Computed values

Ni4Ge3As9 in Cm | GGA-PBE | max. atomic spin moment m_s: 0.000 μ_B
chromium sulfide bromide in Pmmn, No. 59, -0.8% uniaxial strain along [001] | rev-vdW-DF2 | max. atomic spin moment m_s: 2.885 μ_B | strain energy: 0.166 meV/atom | applied uniaxial stress (σ > 0 for tension): -0.177 GPa [expt.: unstrained CrSBr (orthorhombic FeOCl-type, Pmmn): ordered moment = 3.09 μB (for Cr, 1.8 K, neutron powder diffraction)]
copper nickel oxide (CuNi₂O₄) in Fd3̄m, No. 227, +1.6% biaxial strain in the (001) plane | WC | max. atomic spin moment m_s: 0.344 μ_B
manganese telluride, sheet | HSE03 (remark: not the ground state) | max. atomic spin moment m_s: 3.978 μ_B
lithium iron phosphide (LiFe₆P₄) in P6̄m2, No. 187 | GGA-PBE | max. atomic spin moment m_s: 1.400 μ_B
aluminum scandium iron oxide (AlScFe₂O₆) in R3, No. 146 | GGA-PBE | max. atomic spin moment m_s: 3.453 μ_B
lithium iron zirconium fluoride (LiFeZr₂F₁₁) in C2/m, No. 12 | PBE+U | max. atomic spin moment m_s: 3.790 μ_B
cesium rubidium chromium fluoride (Cs₂RbCrF₇) in Cmmm, No. 65 | r²SCAN | max. atomic spin moment m_s: 1.960 μ_B
Cd3FeC4O12 in P-1 | PBE+U | max. atomic spin moment m_s: 3.770 μ_B
cobalt zinc fluoride (Co₃ZnF₈) in P2/m, No. 10, -1.5% uniaxial strain along [010] | WC | max. atomic spin moment m_s: 2.622 μ_B
G-phase Al₁₆Co₇Zr₆ | GGA-PBE | max. atomic spin moment m_s: 0.160 μ_B
V₃S₄Se₂ in P3̄m1, No. 164 | PBE+D2 | max. atomic spin moment m_s: 0.054 μ_B
copper fluoride (Cu₂F₃) in R3̄c, No. 167, on the lattice of Ag2F3 | HSEsol | max. atomic spin moment m_s: 0.423 μ_B
MnSe₂O₆ in P2₁/c, No. 14 | r²SCANh | max. atomic spin moment m_s: 2.905 μ_B
gold nickel fluoride (AuNiF₃) in R3̄, No. 148 | PBE+U | max. atomic spin moment m_s: 1.830 μ_B
cadmium manganese zinc sulfide (CdMnZnS₃) in Imm2, No. 44 | GGA-PBEsol | max. atomic spin moment m_s: 3.889 μ_B